Computed values

- chalcopyrite copper aluminum telluride (110) surface, 8.5 Å thick film: PBE+D3(BJ) IP 4.97 eV
- AlAs2In3P2 (space group R3m): AM05 calculated maximum bandgap in the neighbourhood of the Fermi energy 0.384 eV, calculated E_gap (HOMO-LUMO) 0.384 eV
- A15 Nb3Pb (space group Pm-3n): r2SCAN (remark: doubtful) DOS near EF (about ±0.4 eV) 0.983 states/eV per atom
- brucite (H2MgO2), 2D sheet, 5-layer slab: PBE+rVV10L CBM depth below vacuum 1.12 eV
- Bi2GeTe4, neutral tellurium monovacancy (next to 3 Bi and 3 Ge) in a sheet, supercell of 28 atoms at an in-plane biaxial strain of +3%: HSE06@PBE (remark: doubtful) CBM depth below vacuum 4.34 eV
- AsMnSbTi (11-20) surface (space group P3m1), 3.7 Å thick film: PBE DOS near EF (about ±0.2 eV) 0.486 states/eV per atom, spin polarization near the Fermi level -13.32 %, highest spin moment of any atom 3.605 μB
- 2H-WS2 (space group P63/mmc), sheet, 5 layers: r2SCAN+rVV10 calculated minimum direct band gap 1.902 eV [lab value: WS2 (P63/mmc): smallest direct gap = 1.97 eV (roughly, as the A exciton's energy, at an unstated temperature, by spectroscopic ellipsometry, on exfoliated multilayer flakes)]
- zirconium titanate (010) surface (space group P21212), 5.1 Å thick film: PBE IP 6.69 eV